## GaInS$_2$ (P6$_3$mc, hexagonal)
PBE+D3 results
formation energy per atom: -0.63 eV per atom

## cubic perovskite ZrBaO$_3$
HSE06 hybrid DFT results
calculated lowest direct bandgap: 5.017 eV
observed: smallest direct gap 4.86 eV (cubic perovskite, UV-visible transmittance)

## TiSiO4 (F-43m), +1.2% shear strain between [110] and [001]
r2SCAN meta-GGA results
remark: doubtful
electron effective mass: 4.09 m_e

## face-centered cubic Mg
PET-OMat-S (machine-learned potential) results
incompressibility: 28 GPa
observed: Mg (P63/mmc): bulk modulus 35.4 GPa (300 K)

## GaScY$_6$N$_8$ (C2/m, monoclinic)
HSEsol results
calculated lowest direct bandgap: 1.501 eV

## Cu$_3$Ni (R-3m, rhombohedral), +1% (0001) biaxial strain
CHGNet 0.3.0 (machine-learned potential) results
volume per atom: 11.6 Å³ per atom

## InGaTe2 (P-6m2)
PBE+D3(BJ) results
lowest zone-center optical phonon frequency (negative if imaginary): 18.16 cm-1

## kalsilite (KAlSiO4) (P63)
GGA-PBEsol results
remark: without LO-TO splitting
highest Γ-point phonon frequency: 1100 cm-1

## Ga$_5$InN$_6$ (R3, rhombohedral)
GLLB-SC results
harmonic mean of the directional hole effective masses: 0.402 m_e

## Mg3ZrHf2O9 (P4/mmm)
GGA-PBEsol results
harmonic mean of the directional hole effective masses: 1.705 m_e

## AuInO2 (P4mm)
DFT-LDA results
DOS within ~0.2 eV of E$_F$: 0.496 states/eV per atom
average v$_F$: 4.974 10⁵ m/s

## CaKCO$_3$F (P-6m2, hexagonal), -1% (0001) biaxial strain
r2SCAN meta-GGA results
E$_{strained}$ − E$_{unstrained}$: 1.641 meV per atom
average in-plane normal stress (+ tensile, − compressive): -1.449 GPa